Task: estimate the HISS result for C substituting for B in Sc2Rh4Cu2B (I4/mmm) (1 in 4).
Answer: DOS within ~0.4 eV of E_F 0.161 states/eV per atom

Task: estimate the r2SCAN meta-GGA result for lanthanum scandium oxide (LaScO3) (P2_1/m).
Answer: mean atomic volume 16 Å3/atom
Measurements on LaScO3 (Pnma) find a volume of 13.31 Å³/atom (diffraction).